Within DFT-PBEsol, a (101) slab of orthorhombic AuSc2 (Pnma) is found to have a surface formation energy of 1.5 J/m2.
Within DFT-r2SCAN, Mg_i in tetragonal Ga2MoO6 (P42/mnm) (remark: with one Ga atom pushed out of its site) is found to have a voltage on addition of one Mg atom of 1.80 V and a ΔV on adding one Mg atom of 20.8 Å^3.
The (20-21) surface of TiP-type HfAs (P63/mmc) was studied in DFT-r2SCAN, where its surface formation energy equals 1.3 J/m2.
RbGe3As3 (Pnma) was studied in G0W0 from r²SCAN (with r²SCAN's spin-orbit coupling added), where its computed G0W0+SOC direct band gap equals 1.73 eV and its lowest direct bandgap relative to the fundamental bandgap (one-shot GW with spin-orbit interaction) equals 0.06 eV.
orthorhombic Cd2Sr (Imma) was studied in DFT-r2SCAN, where its crystal density equals 5.96 g/cc, its energy above the convex hull of competing phases equals -50 meV per atom, its cohesive energy per atom equals 1.69 eV atom⁻¹ and its density of states at the Fermi energy equals 0.60 per eV per atom.
Within r²SCAN+rVV10, against HSE06's band edges, Ge_Mg in tetragonal As4CdGe2Mg (I-4) is found to have a donor level below the CBM of 0.24 eV and a deepest defect level measured from the nearest band edge of 0.42 eV.
orthorhombic ordered Mg0.4Zn0.6 (Cmce) was studied in DFT-r2SCAN, where its crystal density equals 4.64 g/cc, its energy above the convex hull of competing phases equals 49 meV per atom, its cohesive energy per atom equals 1.67 eV atom⁻¹ and its density of states at the Fermi energy equals 0.21 per eV per atom.
A (110) slab of tetragonal Au2SmZn9 (I41/amd) was studied in RPBE, where its DFT-RPBE adsorption energy E_ads of H equals -0.119 eV, its RPBE E_ad(CO) equals -0.59 eV and its DFT-RPBE adsorption energy of atomic hydrogen minus that of CO equals 0.47 eV.
A (112) slab of monoclinic Ni3Pd4 (C2/m) was studied in DFT-r2SCAN, where its surface formation energy equals 1.6 J/m2.
cubic Ag32IrSc31 (Im-3m) was studied in DFT-r2SCAN, where its crystal density equals 6.62 g/cc, its energy above the convex hull of competing phases equals 34 meV per atom, its cohesive energy per atom equals 3.76 eV atom⁻¹ and its density of states at the Fermi energy equals 0.73 per eV per atom.
Within DFT-r2SCAN, a (100) slab of tetragonal BCdGaO4 (I-4) is found to have a surface formation energy of 1.6 J/m2.
A (001) slab of beta-iron selenide (P4/nmm) was studied in r²SCAN+rVV10, where its surface formation energy equals 0.2 J/m2.
Within r²SCAN+rVV10, tetragonal As4In2SnZn (I-42m) is found to have a total magnetic moment per atom of 0.0 μ_B/atom.
Within DFT-r2SCAN, orthorhombic BaOSeZn (Cmcm) (remark: no self-trapped carrier was found) is found to have a hole self-trapping energy of 0.00 eV.
tetragonal Bi7Ga16ReS32 (I4) was studied in DFT-r2SCAN, where its ΔH_f equals -0.7 eV atom⁻¹.
A (310) slab of orthorhombic Bi2GeO5 (Cmc21) was studied in DFT-r2SCAN, where its VBM depth below vacuum equals 6.4 eV.
Within r²SCAN+rVV10, claudetite (arsenic trioxide) (P21/c) is found to have a volume per atom of 15 Å^3/atom. Experiment gives it a volume of 15.30 Å³/atom (diffraction).
A (100) slab of tetragonal CoRu3Sc4 (I4/mmm) was studied in the study of a molecule's splitting in DFT (r²SCAN, on a path from the gas that only a learned potential relaxed) (remark: on (100)), where its dissociative adsorption barrier of gas-phase H2 (r2SCAN) equals 0 eV.
A (20-1) slab of monoclinic BiO4Te (Cc) was studied in DFT-r2SCAN, where its surface formation energy equals 0.6 J/m2.
Within DFT-r2SCAN, NiFe2Se4 (C2/m) is found to have a crystal density of 6.32 g/cc and a cohesive energy per atom of 3.74 eV atom⁻¹.
Within DFT-r2SCAN, monoclinic CoNbO4 (C2/m) is found to have a shear elastic modulus of 81 GPa and an E-modulus of 212 GPa.
Within r²SCAN+rVV10, monoclinic HgSe4Tb6 (C2/m) is found to have a crystal density of 8.52 g/cc, an energy above the convex hull of competing phases of 61 meV per atom and a density of states at the Fermi energy of 0.45 per eV per atom.
orthorhombic LiO4PRb2 (Cmc21) was studied in r²SCAN+rVV10, where its shear elastic modulus equals 17 GPa and its E-modulus equals 45 GPa.
Within r²SCAN+rVV10, triclinic Bi3InO16Ta4 (P1) is found to have an electron effective mass for density of states calculations of 4.86 mₑ, a density of states effective mass of holes m_dh of 4.52 mₑ, a minimum energy separation to the next conduction band for states near the CBM of 0.05 eV, an electron effective mass in the lightest direction of 1.74 mₑ, an effective electron mass m_n* in the direction of largest mass of 3.05 mₑ and an energy of the lowest opposite-spin conduction state above the conduction band minimum of 0.00 eV.